RbLiZn2O3 (P42/mnm): calculated and measured properties

Volume. Calculations give 12.97 Å³/atom with r2SCAN and 12.79 Å³/atom with r²SCAN+rVV10. Experiment gives 13.08 Å³/atom (diffraction).